Q: What does r2SCAN give for the (100) surface of Pb2SSe (space group Fmmm) (10.6 Å film)?
A: The calculated band gap is 0.3 eV.
In experiments on bulk PbS0.5Se0.5 (alloy, Fm-3m), the band gap is 0.33 eV (300 K).